Calculated properties

crystal & space group & system & functional & remark & result & expt. \\
\hline
Ga$_2$Si$_2$O$_7$ & C2/m, no. 12 & -2.4% uniaxial strain along [001] & LDA & - & theoretical energy band gap 3.69 eV & - \\
HfIr3 & Pm-3m & - & LDA & - & volume 14.8 Å³ per atom & volume 15.13 Å³/atom (diffraction) \\
BeCdZnSe3 & Imm2 & - & PBEsol & - & static dielectric constant κ 10.1 & - \\
Sr$_4$PdAg$_3$ & R-3m, no. 166 & - & r²SCAN+rVV10 & - & E$_f$ -0.29 eV per atom & - \\
Sr$_3$As$_2$O$_8$ & R-3m, no. 166 & - & PBEsol & doubtful & hole effective mass (harmonic mean over directions) 2.063 m_0 & - \\
Li$_3$NbO$_8$ & I-42m, no. 121 & - & HSE06 & - & density 3.124 g/cc; mean distance to the closest neighbouring atom 1.658 Å; cell length a 5.593 Å; c lattice constant 8.215 Å; first-shell ⟨d⟩ at the Li site 2.559 Å & - \\
Hf$_2$GaN & R-3m, no. 166 & - & MACE-MPA-0 (machine-learned potential) & - & shear modulus (VRH average) 60.73 GPa; Hill Young's modulus E$_H$ 159.6 GPa; second-order elastic constant C$_{11}$ 229.9 GPa; second-order elastic constant C$_{12}$ 85.32 GPa; second-order elastic constant C$_{13}$ 109.6 GPa; second-order elastic constant C$_{33}$ 221.3 GPa & - \\
Ag$_4$CuIn$_5$ & P3m1, no. 156 & - & r2SCAN & - & DOS within ~0.2 eV of E$_F$ 0.331 states/eV per atom & - \\